DFT results

Within r²SCAN, ordered Cd₀.₂₅Hg₀.₂₅Zn₀.₅S [P3m1, trigonal] ((0001)-plane biaxial strain: +3%, cell clamped out of plane) is found to have a mean distance to the nearest neighbour of 2.437 Å, a shortest distance from Cd to its first shell of neighbours of 2.546 Å and a longest distance from Cd to its first shell of neighbours of 2.576 Å.

Within SCAN, nisbite (nickel diantimonide) is found to have a density of states within about 0.2 eV of the Fermi level of 0.407 states/eV per atom.

Within PBE+rVV10L, a 2D sheet of MoSSe (remark: doubtful) is found to have an ionization potential of 5.30 eV.

ordered CaZr₀.₅Ti₀.₅O₃ [P4/mmm, tetragonal] was studied in PBEsol+U, where its calculated smallest direct gap equals 2.436 eV.

MgRuAs₂ [R3m, rhombohedral] was studied in GGA-PBE, where its density of states within about 0.2 eV of the Fermi level equals 0.915 states/eV per atom and its mean Fermi velocity equals 3.292 10⁵ m/s.

ordered Hf₀.₅Ti₀.₅MoSi₂ [Pm, monoclinic] was studied in PET-OMat-S (machine-learned potential), where its lowest optical phonon at the zone centre (negative if imaginary) equals 133.8 cm⁻¹.

Within LDA, RhIr3O8 [Cmmm] (+2% biaxial strain in the (001) plane) is found to have a lattice constant a of 6.409 Å, a lattice constant b of 6.426 Å, a lattice constant c of 6.175 Å, a density of 10.55 g/cm³, a mean distance to the nearest neighbour of 1.965 Å and a shortest distance from O to its first shell of neighbours of 1.959 Å.

ordered InP₀.₂₅As₀.₅Sb₀.₂₅ [Pm, monoclinic] (biaxial ε_∥ = +0.75%, (001) plane) was studied in GGA-PBEsol, where its lattice constant a equals 7.585 Å, its lattice constant b equals 4.373 Å, its lattice constant c equals 7.514 Å, its density equals 5.390 g/cm³, its mean distance to the nearest neighbour equals 2.627 Å and its shortest distance from P to its first shell of neighbours equals 2.557 Å.

Within PBE+D3(BJ), Sb2Se [P4/nmm] is found to have an energy of formation of 0.07 eV per atom.

Within LDA, Ti2Ga [P63/mmc] is found to have a volume of 15.1 Å³ per atom. When Ti2Ga (P63/mmc) is measured, the volume is 16.15 Å³/atom (diffraction).

Within r²SCAN, MoSi3C4 [P3m1] is found to have an energy of formation of -0.11 eV per atom.

Within EAM (force field), AgZr₂ [I4/mmm, tetragonal] (remark: doubtful: it relaxed to a cell whose proportions differ from the given one's by over 8%) is found to have a lowest optical phonon at the zone centre (negative if imaginary) of 143.0 cm⁻¹.

LaCuS₂ [P2₁/c, monoclinic] (ε_[010] = +2%, uniaxial) was studied in GGA-PBE, where its hole mass (harmonic mean over directions) equals 0.508 m_e, its energy relative to the unstrained cell equals 2.676 meV/atom and its uniaxial stress, positive in tension equals 2.026 GPa.

A sheet of VMo3SeTe7 was studied in GGA-PBEsol, where its density of states within about 0.2 eV of the Fermi level equals 0.360 states/eV per atom.

ordered Sn₀.₅Ge₀.₅Se [Cm, monoclinic] was studied in LDA, where its mean distance from the Se site to its 6 nearest neighbours equals 2.863 Å.

Within PW91, GeSi₂ [P3̄m1, trigonal] (biaxial ε_∥ = +3.6%, (0001) plane) is found to have a volume of 23.1 Å³ per atom.

Within MACE-MPA-0 (machine-learned potential), Cd₅ZnS₃Se₃ [P3m1, trigonal] is found to have a shear modulus (Hill average) of 14.95 GPa, a Young's modulus (Hill average) of 40.53 GPa, an elastic constant C11 of 71.48 GPa, an elastic constant C12 of 36.00 GPa, an elastic constant C13 of 31.26 GPa and an elastic constant C33 of 81.43 GPa.

Within GGA-PBE, BaSrZr2O6 [P4/mmm] (remark: doubtful) is found to have a hole mass (harmonic mean over directions) of 1.270 m_e.

Within LDA, ordered Si₀.₅Sn₀.₅ [P3̄m1, trigonal] is found to have a density of states within about 0.2 eV of the Fermi level of 0.279 states/eV per atom.

Within LDA (VWN), ordered PbS₀.₅Se₀.₅ [R3̄m, rhombohedral] (remark: doubtful: it includes the strain energy of another functional's geometry) is found to have an energy relative to the Amm2 structure of -45.70 meV/atom.

Within rVV10, GeBi₃SbTe₇ [P3m1, trigonal] is found to have a bulk modulus of 36 GPa.

Within GGA-PBE, GeHf3O8 [P2/m] is found to have an energy relative to the Pmmm order of -2.952 meV/atom.

Within GGA-PBEsol, Nb₄Zn₃In₆Si₃ [Pmm2, orthorhombic] is found to have an energy of formation of -0.06 eV per atom.

γ-TiCu was studied in LDA, where its volume equals 13.4 Å³ per atom. Measurements on TiCu (P4/nmm) find a volume of 14.22 Å³/atom (diffraction).